Simulation summary

ReAgO4 in I41/a by MACE-MPA-0 (machine-learned potential) (remark: doubtful: it relaxed to a cell whose proportions differ from the given one's by over 8%) => V/N 15.8 Å^3/atom; vs measured: volume 14.18 Å³/atom (297 K, diffraction)
TiGeO4 in P63mc by rigid-ion Morse (force field) => V/N 22.0 Å^3/atom
NbCs2SbO6 in Fm-3m by r2SCAN meta-GGA => V/N 14.0 Å^3/atom
CrPCl in P3m1 by rev-vdW-DF2 => V/N 18.9 Å^3/atom
GeSiO4 in Cmmm by MACE-MPA-0 (machine-learned potential) => V/N 8.9 Å^3/atom
Li2Ga in Cmcm by PET-OMAD-S (machine-learned potential) => V/N 15.0 Å^3/atom; vs measured: volume 15.83 Å³/atom (diffraction)
MoV2O8 in P2 by PET-OMat-S (machine-learned potential) => V/N 13.9 Å^3/atom; vs measured: MoV2O8 (Cmm2): volume 13.18 Å³/atom (diffraction)
Pd in Fm-3m by CHGNet 0.3.0 (machine-learned potential) => V/N 15.4 Å^3/atom; vs measured: volume 14.75 Å³/atom (diffraction)